Ge2 Ir2 Th1 in Cmme, No. 67 was studied in r2SCAN, where its length of lattice vector a equals 6.016 Å, its unit-cell parameter b equals 6.025 Å and its cell length c equals 10.13 Å. Cu1 In1 Se4 Si1 in C2, No. 5 was studied in HSE06, where its length of lattice vector a equals 8.318 Å, its unit-cell parameter b equals 10.33 Å, its cell length c equals 5.885 Å, its ρ equals 4.850 g/cc, its mean nearest-neighbour distance equals 2.351 Å and its average bond length from Si to its 4 closest atoms equals 2.280 Å. Within HSE06, the I_S defect (site 2 of 3) in Na1 P2 S6 Sc1 in Fdd2, No. 43 (1/24 substitution) is found to have a length of lattice vector a of 8.283 Å, a unit-cell parameter b of 11.52 Å, a cell length c of 22.04 Å and a relative change in mean atomic volume of 1.151 %. The Bi_Mo defect in A15 Mo3Ge in Pm-3n, No. 223 (1/24 substitution) was studied in r2SCAN, where its length of lattice vector a equals 4.977 Å, its average nearest-neighbor distance at the 14-coordinate dopant site equals 2.970 Å and its relative change in mean atomic volume equals 2.582 %. The S_O defect (2-fold site) in As2 Ca1 In2 O7 in R32, No. 155 (3.57% S doping) was studied in HSE06, where its length of lattice vector a equals 5.403 Å, its cell length c equals 25.80 Å, its average nearest-neighbor distance at the 2-coordinate dopant site equals 2.341 Å and its relative change in mean atomic volume equals 2.162 %. Within PBEsol, UFeSi in Pnma is found to have a length of lattice vector a of 7.221 Å, a unit-cell parameter b of 3.835 Å and a cell length c of 6.393 Å. As measured, UFeSi (Pnma) has a = 6.996, b = 4.06, c = 6.856 Å (diffraction, on the paper's own axes). Within r2SCAN, the Ge_Si defect in langasite-type Ba3Ga3Si2NbO14 (1/4 substitution) is found to have a length of lattice vector a of 8.567 Å, a cell length c of 5.205 Å, an average nearest-neighbor distance at the 4-coordinate dopant site of 1.753 Å and a relative change in mean atomic volume of 0.797 %. Al1 Ga4 P4 Sb1 in Cm, No. 8 was studied in r2SCAN, where its length of lattice vector a equals 6.836 Å, its unit-cell parameter b equals 3.959 Å, its cell length c equals 16.31 Å, its ρ equals 4.190 g/cc, its mean nearest-neighbour distance equals 2.381 Å and its average bond length from Ga to its 4 closest atoms equals 2.432 Å. Pb1 Se5 Sn4 in C2/m, No. 12 was studied in r2SCAN, where its length of lattice vector a equals 14.19 Å, its unit-cell parameter b equals 4.277 Å, its cell length c equals 10.48 Å, its ρ equals 6.459 g/cc, its mean nearest-neighbour distance equals 3.001 Å and its conventional-cell β equals 119.5 °. The Sn_V defect in Mg3 O8 V2 in R-3m, No. 166 (1/4 substitution) was studied in r2SCAN, where its length of lattice vector a equals 6.042 Å, its cell length c equals 13.94 Å, its average nearest-neighbor distance at the 4-coordinate dopant site equals 1.949 Å and its relative change in mean atomic volume equals 3.217 %. The Co_Pt defect (4-fold site) in Ge4 Pt3 Sr2 Zn1 in P-4m2, No. 115 (16.7% Co doping) was studied in r2SCAN, where its length of lattice vector a equals 4.354 Å, its cell length c equals 10.24 Å, its average nearest-neighbor distance at the 4-coordinate dopant site equals 2.414 Å and its relative change in mean atomic volume equals -1.729 %. C3 N2 Ti6 in C2/m, No. 12 was studied in r2SCAN, where its length of lattice vector a equals 5.283 Å, its unit-cell parameter b equals 9.117 Å, its cell length c equals 5.244 Å, its ρ equals 4.903 g/cc, its mean nearest-neighbour distance equals 2.062 Å and its conventional-cell β equals 109.6 °. RbNa5As2 in P3m1 was studied in r2SCAN, where its length of lattice vector a equals 5.069 Å, its cell length c equals 10.24 Å, its ρ equals 2.553 g/cc, its mean nearest-neighbour distance equals 3.010 Å and its average bond length from Rb to its 11 closest atoms equals 3.634 Å. The Ge_Ga defect (site 3 of 4) in ordered GaTe0.25Se0.75 in Pmn21, No. 31 (1/16 substitution) was studied in r2SCAN+D3(BJ), where its length of lattice vector a equals 3.863 Å, its cell length c equals 6.649 Å, its average nearest-neighbor distance at the 4-coordinate dopant site equals 2.548 Å and its relative change in mean atomic volume equals 0.552 %. The Ga_Al defect (site 6 of 7) in Al11 Ti4 Zn1 in P4mm, No. 99 (2.27% Ga doping) was studied in r2SCAN, where its length of lattice vector a equals 3.881 Å, its cell length c equals 16.44 Å, its average nearest-neighbor distance at the 12-coordinate dopant site equals 2.766 Å and its relative change in mean atomic volume equals -0.078 %. Within r2SCAN, S substituting for P (site 1 of 3) in In3P2As in P1 (1 in 12) is found to have a length of lattice vector a of 5.995 Å, a unit-cell parameter b of 7.336 Å, a cell length c of 8.475 Å, an average nearest-neighbor distance at the 4-coordinate dopant site of 2.663 Å and a relative change in mean atomic volume of 1.077 %.